DFT results

CdCl2-type CoCl2 [R-3m] by rVV10 (remark: in its own antiferromagnetic order) → net spin moment 0.0 μB/atom
KSb [P21/c], on the r2SCAN+rVV10 structure by PBEsol-1/2 → calculated lowest direct bandgap 0.87 eV [measured: band gap = 0.9 eV]
alpha-SbO$_{2}$ by HSE06 → ΔE$_{f}$ -1.3 eV/atom [measured: formation enthalpy = -908 kJ/mol for Sb2O4, or -1.57 eV/atom (orthorhombic)]
Tl2Hg3Te4 [C2/c] by BLYP (remark: it relaxed far from the starting structure) → V/N 56 Å3/atom [measured: volume = 31.42 Å³/atom (293 K, diffraction)]
gadolinium rhodium silicide (GdRh$_{2}$Si$_{2}$) [I4/mmm] by PBE0 → ΔE$_{f}$ -1.3 eV/atom
L21 Ni$_{2}$HfAl by BLYP → net spin moment 0.0 μB/atom
potassium oxide (K$_{2}$O$_{2}$) [Cmce] by rev-vdW-DF2 → ΔE$_{f}$ -1.2 eV/atom [measured: formation enthalpy = -496 kJ/mol (298 K)]
CuAu-I-type MnPt by r2SCAN0 → spin moment at the Mn site 4.41 μB [measured: ordered moment = 4.3 μB (tetragonal, for Mn, 290 K)]
intermetallic PtHg$_{2}$ [P4/mmm] by BEEF-vdW → a-axis lattice constant 4.893 Å, lattice parameter c 3.021 Å [measured: a = 4.68, c = 2.91 Å]
sodium aluminum fluoride (Na$_{3}$AlF$_{6}$) [P2$_{1}$/c] by SCAN → calculated band gap 8.0 eV
Pd(IO$_{3}$)$_{2}$ [Pbca] by LDA → calculated lowest direct bandgap 1.16 eV
gadolinium scandium oxide (GdScO$_{3}$) [Pnma] by LDA → ΔE$_{f}$ -3.9 eV/atom
orthorhombic WTe$_{2}$ by r2SCAN+D4 → V/N 27 Å3/atom
C15 NbCr2 [Fd-3m] by B3LYP (remark: from a calculation that gave no moduli) → single-crystal elastic constant C11 212 GPa, single-crystal elastic constant C12 257 GPa, single-crystal elastic constant C13 257 GPa, single-crystal elastic constant C33 212 GPa, single-crystal elastic constant C44 42.2 GPa, single-crystal elastic constant C66 42.2 GPa
Rh by vdW-DF-cx → v$_{L}$ 6.42 km/s, transverse acoustic velocity 3.68 km/s, T$_{D}$ 507 K [measured: longitudinal speed of sound = 6 km/s (polycrystal), transverse speed of sound = 3470 m/s, or 3.47 km/s, Debye temperature = 480 K (compiled low-temperature limit)]
Na$_{3}$Sn$_{2}$ClF$_{6}$ [R$\bar{3}$c] by r2SCAN0 → V/N 17 Å3/atom
rhodochrosite (MnCO3) [R-3c] by r2SCAN → single-crystal elastic constant C33 126 GPa, single-crystal elastic constant C44 42.2 GPa, single-crystal elastic constant C66 61.5 GPa [measured: C33 = 133 GPa (Brillouin scattering), C44 = 44.5 GPa (Brillouin scattering), C66 = 66 GPa (Brillouin scattering)]
Hf$_{2}$SnC MAX phase by optB88-vdW → a-axis lattice constant 3.349 Å, lattice parameter c 14.379 Å [measured: a = 3.32, c = 14.388 Å]
Ba2BiInS5 [Cmc21], on the r2SCAN+rVV10 structure by G₀W₀@r2SCAN → calculated lowest direct bandgap 3.08 eV
Cu3N [Pm-3m] by revPBE+D3 → a-axis lattice constant 3.768 Å [measured: a = 3.807 Å (ReO3 type)]
Heusler Pd2TiSn [Fm-3m] by r2SCAN → a-axis lattice constant 6.418 Å [measured: a = 6.335 Å (cubic MnCu2Al-type full Heusler, 300 K, powder XRD)]
ZnBr2 [I41/acd] by MACE-MPA-0 (a learned potential that was trained on PBE), at its own relaxed structure and not DFT's → ΔE$_{f}$ -0.9 eV/atom [measured: formation enthalpy = -328 kJ/mol (298 K)]
CdI2-type TiCl$_{2}$ by r2SCAN → cohesive energy per atom 4.21 eV/atom
thallium bismuth sulfide (TlBiS$_{2}$) [R$\bar{3}$m] by revPBE+D3 → calculated band gap 0.5 eV [measured: band gap = 0.4 eV]
spinel ZnFe$_{2}$O$_{4}$ [Fd$\bar{3}$m] by r2SCAN+D4 → ΔE$_{f}$ -1.7 eV/atom [measured: formation enthalpy = -1171.6 kJ/mol (298 K)]
Cs$_{2}$AgBiCl$_{6}$ double perovskite by PBE → calculated lowest direct bandgap 2.77 eV
wurtz-stannite Cu$_{2}$CdSiS$_{4}$ by r2SCANh → ΔE$_{f}$ -0.7 eV/atom
cubic BaF$_{2}$ [Fm$\bar{3}$m] by LDA (remark: without LO-TO splitting) → highest Γ-point phonon frequency 256 cm^-1 [measured: highest zone-centre phonon = 240.9 cm⁻¹ (fluorite, single crystal, 300 K, Raman spectroscopy)]
mercury fluoride (HgF) [I4/mmm] by HSE06, corrected for spin-orbit coupling → calculated lowest direct bandgap 3.96 eV
B27-TiB by r2SCAN-L → V/N 11 Å3/atom [measured: volume = 10.67 Å³/atom (diffraction)]
delafossite CuFeO$_{2}$ [R$\bar{3}$m] by AM05 (remark: without LO-TO splitting) → highest Γ-point phonon frequency 673 cm^-1 [measured: highest zone-centre phonon = 692 cm⁻¹ (delafossite 3R rhombohedral, single crystal, 300 K, polarized micro-Raman)]
ferroelectric LiNbO3 [R3c] by PBE0 (remark: of the electrons alone, at long wavelengths) → optical refractive index 2.12, double refraction 0.0681 [measured: refractive index = 2.2 (average index), size of the birefringence = 0.09 (single crystal, at 589 nm)]